## kotulskite (PdTe) [P63/mmc], -3.6% uniaxial strain along [0001], other dimensions held
PBE+SOC results
theoretical band-gap energy: 0.0 eV
measured: unstrained PdTe (P63/mmc): band gap = 0 eV (a metal, no gap)

## rhombohedral NaO3Br [R3m]
GGA-PBEsol results
atomic volume: 16 A^3/atom
measured: NaO3Br (P213): volume = 15.09 Å³/atom (diffraction)

## zinc blende CdTe [F-43m], 2 GPa
GGA-PBE results
reciprocal of the direction-averaged inverse hole effective mass: 0.156 m_0
measured: CdTe (F-43m) at ambient pressure: hole mass = 0.72 m_e

## hexagonal KZnP [P-6m2]
PET-MAD-S 1.6 (machine-learned potential) results
direction-averaged lattice contribution to the thermal conductivity at 300 K: 7.506 W m⁻¹ K⁻¹
κL perpendicular to c at 300 K: 9.810 W m⁻¹ K⁻¹
lattice thermal conductivity parallel to c (300 K): 2.899 W m⁻¹ K⁻¹
average lattice thermal conductivity of the isotopically pure crystal at 300 K: 7.882 W m⁻¹ K⁻¹

## cubic VFeSb [F-43m], 6 GPa
PET-MAD-S 1.6 (machine-learned potential) results
direction-averaged lattice contribution to the thermal conductivity at 300 K: 23.24 W m⁻¹ K⁻¹
average lattice thermal conductivity of the isotopically pure crystal at 300 K: 23.48 W m⁻¹ K⁻¹
measured: VFeSb (half-Heusler, F-43m) at ambient pressure: thermal conductivity = 13 W/(m K) (298 K)

## hexagonal LaScO3 [P-6m2], 6 GPa
GGA-PBEsol results
theoretical band-gap energy: 1.5 eV
measured: LaScO3 (Pnma) at ambient pressure: band gap = 6.0 eV (onset of optical conductivity)

## tetragonal B2NP [P-4m2]
GFN1-xTB (tight binding) results
reciprocal of the direction-averaged inverse hole effective mass: 0.441 m_0
Hill-averaged shear modulus GH: 191.6 GPa
Young's modulus (Voigt–Reuss–Hill average): 454.6 GPa
elastic stiffness constant C11: 524.6 GPa
elastic stiffness constant C12: 59.19 GPa

## trigonal BeCdSSe [P3m1], (0001)-plane biaxial strain: -1.2%
PET-OMat-S (machine-learned potential) results
atomic volume: 21 A^3/atom

## cubic BP
GGA-PBEsol results
bulk modulus B0: 169 GPa
measured: bulk modulus = 173 GPa (zinc blende, elastic measurements)

## trigonal Nb2ZrCN2 [P3m1]
r²SCAN results
density: 7.708 g/cm³
mean nearest-neighbour (NN) spacing: 2.228 Å
unit-cell parameter a: 3.184 Å
cell length c: 7.779 Å
average distance from the Nb site to its 6 nearest neighbors: 2.228 Å

## vacancy-ordered double perovskite Cs2PtCl6 [Fm-3m]
r²SCAN results
unit-cell parameter a: 10.31 Å
density: 4.077 g/cm³
mean nearest-neighbour (NN) spacing: 2.632 Å
measured: a = 10.19 Å (cubic, powder X-ray diffraction), density = 4.197 g/cm³

## hexagonal ReC2 [P6_3/mmc], lattice parameters set to ReB2 values
GGA-PBEsol results
bulk resistivity × MFP, c direction: 3.588 10⁻¹⁶ Ω m²

## cubic Rb [Im-3m]
GGA-PBEsol results
intrinsic resistivity at 300 K: 14 μΩ·cm
measured: resistivity = 12.5 μΩ cm (bcc, 293.15 K)

## tetragonal RuO2 [P4_2/mnm], +1% [110] uniaxial strain, lateral dimensions fixed
GGA-PBEsol results
mean nearest-neighbour (NN) spacing: 1.942 Å
distance from oxygen to the closest atom in its first coordination shell: 1.933 Å
distance from oxygen to the furthest atom in its first coordination sphere: 1.982 Å

## tetragonal KNa2CuO2 [I4mm]
HSE results
theoretical band-gap energy: 3.1 eV

## cubic BN [F-43m], (001)-plane biaxial strain: -4.5%, cell clamped out of plane
GW (G0W0@PBE) results
theoretical band-gap energy: 5.7 eV
measured: unstrained BN (cubic, F-43m): band gap = 6.5 eV